Computed values

compound  symmetry  case  method  remark  result  measured
Al2GaN4Sc  Pm  -  DFT (r2SCAN)  -  static dielectric constant ε0 10.0  -
W4Se7Te  P3m1  neutral W vacancy (site 2 of 4), 36-atom cell, from the pure elements  DFT (LDA)  doubtful: it includes the strain energy of another functional's geometry  ΔEf 5.11 eV  -
Se4SnZr  P2/m  I replacing Se (I_Se) (next to 2 Sn and 1 Zr), substituted fraction x = 1/16  DFT-PBE  doubtful: it includes the strain energy of another functional's geometry  substitutional energy -0.60 eV  -
In5NP2As2  Cm  neutral In-on-As antisite (site 2 of 2), 30-atom cell  DFT-PBE  doubtful  net spin magnetization integrated over the cell 0.442 Bohr magnetons; maximum atom-resolved spin moment 0.141 Bohr magnetons  -
AsIn5P4(100) surface  Imm2  4.2 Å thin film  DFT-PBE  -  ionisation energy 5.34 eV  -
Ge6NbTa2(001) surface  C222  13.5 Å thin film  PW91  -  work function Φ 4.38 eV  -
Ag2In3(0001) surface  P-3m1  11.7 Å thin film  DFT-PBEsol  -  surface energy γ 0.56 J/m2  -
ClCsIRb(11-20) surface  R3m  5.1 Å thin film  DFT-PBEsol  doubtful: it includes the strain energy of another functional's geometry  surface energy γ 0.14 J/m2  -
monoclinic Ga2O3(100) surface  -  17.9 Å thin film  HSE06@PBE  -  conduction band minimum below the vacuum level 4.43 eV  electron affinity = 4 eV (single crystal, (100) face, photoemission spectroscopy)
AlAsGaP  Pmm2  neutral As-on-P antisite (As_P), 32-atom supercell, elemental reference states  SevenNet-l3i5 (machine-learned potential)  -  ΔEf 0.21 eV  -
NaO12Rb3  I-42m  -  SevenNet-l3i5 (machine-learned potential)  -  VRH shear modulus G 5.76 GPa; isotropic Young's modulus in the Voigt–Reuss–Hill (VRH) scheme 15.36 GPa; max. Γ phonon freq. (computed cell) 1008 1/cm; E_mix (ref. NaO3 and RbO3, both I4/mcm) 5.122 meV atom⁻¹  -
AlCNbTi  P-6m2  Ge replacing Al (Ge_Al) (next to 6 Al and 6 Ti), +0.5% biaxial strain in the (0001) plane, 1/8 doping  DFT-PBEsol  -  DOS near EF (about ±0.4 eV) 0.350 states/eV per atom  -
Ta  Im-3m  -  r2SCAN+SOC  -  DOS near EF (about ±0.2 eV) 1.308 states/eV per atom; ⟨vF⟩ 5.893 10⁵ m/s  -
Cd2HgTe3  Pm  -  PET-OMAD-S (machine-learned potential)  -  heat of formation -0.30 eV atom⁻¹  -
NiO  R-3m  -  DFT-PBEsol  -  maximum atom-resolved spin moment 1.264 Bohr magnetons  ordered moment = 2 μB (rhombohedral, for Ni, neutron diffraction)
AlGa2NP2  P3m1  -  DFT-PBEsol  -  heat of formation -0.30 eV atom⁻¹  -
Al2Ti  Cmmm  -  DFT-PBE  -  DOS near EF (about ±0.2 eV) 0.444 states/eV per atom  -
LiZn  P4/mmm  neutral vacant Zn site (Va_Zn), 32-atom simulation cell  DFT-PBE  -  DOS near EF (about ±0.4 eV) 0.298 states/eV per atom  -
Ge2SbScSe5  -  Bi replacing Se (Bi_Se) (next to 6 Ge) in a sheet, dopant: Bi, 20%  DFT-PBEsol  -  cell length a 3.911 Å; geometric thickness (center to center of the outermost atoms) 13.74 Å; average distance from the dopant site to its 6 nearest neighbors 2.995 Å; relative variation of the area per atom -0.475 %  -
SnSiC2  P3m1  Pb substituting for Sn (site 2 of 3), 1 in 9  DFT-PBE  -  substitutional energy 1.67 eV  -
MgO  -  (110)-oriented film, t ≈ 7 Å, outermost Mg atoms replaced with Ni  DFT (LDA)  -  magnetic moment per atom 0.38 μ_B/atom  -
Ge2Si5C  I-4  (100) surface, 10.5 Å film  SCAN  doubtful: it includes the strain energy of another functional's geometry  surface energy γ 1.64 J/m2  -
PdS2(010) surface  Pbca  11.2 Å thin film  DFT-PBE  doubtful  work function Φ 4.76 eV  -
Fe5Co2Ni3  P2/m  -  DFT-PBEsol  -  DOS near EF (about ±0.2 eV) 0.949 states/eV per atom; spin polarization near the Fermi level -35.95 %; maximum atom-resolved spin moment 2.518 Bohr magnetons  -
C38-type AlGeMn(100) surface  -  7.7 Å thin film  DFT-PBEsol  -  ⟨dNN⟩ 2.477 Å; distance between the top and bottom atomic planes of the slab 6.083 Å; shortest nearest-neighbor distance 2.439 Å  -
N2TiZr  C2/m  -  DFT-PBEsol  -  heat of formation -1.91 eV atom⁻¹  -
PbSSe2Sn2  P-3m1  -  DFT-PBEsol  -  heat of formation -0.48 eV atom⁻¹  -
TiIn3O6  R3  -  PBE+rVV10L  doubtful: it includes the strain energy of another functional's geometry  E_mix (ref. In2O3 and Ti2O3, both R-3c) 38.18 meV atom⁻¹  -
Al2Ge2KO8Rb  P3  H replacing O (H_O) (site 3 of 4), dopant: H, 4.17%  DFT-PBE  -  cell length a 5.378 Å; unit-cell edge length c 9.211 Å; average distance from the dopant site to its 2 nearest neighbors 1.866 Å; ΔV/V (per-atom volumes) 1.559 %  -
La2BiO2  I4/mmm  (100) surface, 4.1 Å film  DFT-PBE  -  ⟨dNN⟩ 2.516 Å; distance between the top and bottom atomic planes of the slab 3.790 Å; shortest nearest-neighbor distance 2.278 Å  -
In4P3Sb  P-43m  neutral H in an interstitial position (H_i), 32-atom supercell, elemental reference states  DFT-PBEsol  -  ΔEf 1.16 eV  -
HfO4Si(100) surface  P-42_1m  4.5 Å thin film  hybrid DFT (HSE06)  -  conduction band minimum below the vacuum level 2.57 eV  -